With HSEsol, we obtain for L12 ScPt3 (space group Pm-3m) an enthalpy of formation of -1.20 eV atom⁻¹. Experiment gives ScPt3 (Pm-3m) a formation enthalpy of -380 kJ/mol.

With B3LYP, we obtain for xenotime-type lutetium phosphate a theoretical minimum direct band gap of 8.15 eV. Experimentally, LuPO4 (I41/amd) has an optical gap of 8.6 eV (host exciton creation energy).

With PBE+D3, we obtain for columbite calcium metaniobate a volume per atom of 12.6 Å3/atom. Experiment gives CaNb2O6 (Pbcn) a volume of 12.41 Å³/atom (diffraction).

Calculations on SmPO4 (space group P21/c) with revPBE+D3 (remark: 4f levels left out) yield a theoretical minimum direct band gap of 5.93 eV.

With LDA, we obtain for Rh2FeSn (space group I4/mmm) a spin moment per Rh atom of 0.34 μB and a spin moment per Fe atom of 2.92 μB.

With r2SCAN0, we obtain for indium antimonide-I a length of lattice vector a of 6.502 Å. Experimentally, it has a = 6.479 Å (298 K).

With r2SCAN0, we obtain for the hafnium silicide Hf3Si2 (space group P4/mbm) a volume per atom of 17.9 Å3/atom.

With optB88-vdW, we obtain for the ytterbium silver germanide YbAgGe (space group P-62m) an elastic stiffness c33 of 94.4 GPa, an elastic stiffness c44 of 47.5 GPa and an elastic stiffness c66 of 27.5 GPa. Measurements on YbAgGe (P-62m) find a C33 of 39.7 GPa (hexagonal, single crystal, 4.2 K, zero field, ultrasonic phase comparison), a C44 of 34.4 GPa (hexagonal, single crystal, 4.2 K, zero field, ultrasonic phase comparison) and a C66 of 25 GPa (ZrNiAl type, single crystal, 4.2 K, ultrasonic phase comparison).

Calculations on ScOs2 (space group P63/mmc) with PBE+D3 yield a net spin moment of 0.00 μ_B/atom.

With PBEsol, we obtain for orthorhombic osmium diboride (space group Pmmn) an incompressibility of 330 GPa. Measurements on it find a bulk modulus of 365 GPa (X-ray diffraction under pressure).

Calculations on CoP (space group Pnma) with rev-vdW-DF2 yield an enthalpy of formation of -0.62 eV atom⁻¹. In experiments on it, the formation enthalpy is -30 kcal/mol, or -0.65 eV/atom (orthorhombic, 298 K).

With B3LYP, we obtain for RbPSe6 (space group Pca21) (remark: it relaxed far from the starting structure) an enthalpy of formation of -0.38 eV atom⁻¹.

With r2SCAN+D3, we obtain for Y-124 (Y-124) an elastic stiffness c33 of 203 GPa, an elastic stiffness c44 of 18.6 GPa and an elastic stiffness c66 of 61.3 GPa.

Calculations on orthorhombic iodine with PBE (remark: it relaxed far from the starting structure) yield a theoretical band-gap energy of 1.03 eV. As measured, it has a band gap of 1.25 eV.

With AM05, we obtain for cubic perovskite potassium niobate a shear modulus (isotropic average) of 119 GPa, an effective isotropic Young modulus Y of 294 GPa, an isotropic Poisson's ratio of 0.236, an elastic stiffness c11 of 408 GPa, an elastic stiffness c12 of 74.6 GPa and an elastic stiffness c13 of 74.6 GPa. In experiments on it, the C11 is 255 GPa (cubic, high-temperature cubic phase) and the C12 is 80 GPa (cubic, high-temperature cubic phase).

With optB86b-vdW, we obtain for 3R-LaCuO2 a volume per atom of 18.0 Å3/atom. Experimentally, it has a volume of 18.10 Å³/atom (diffraction).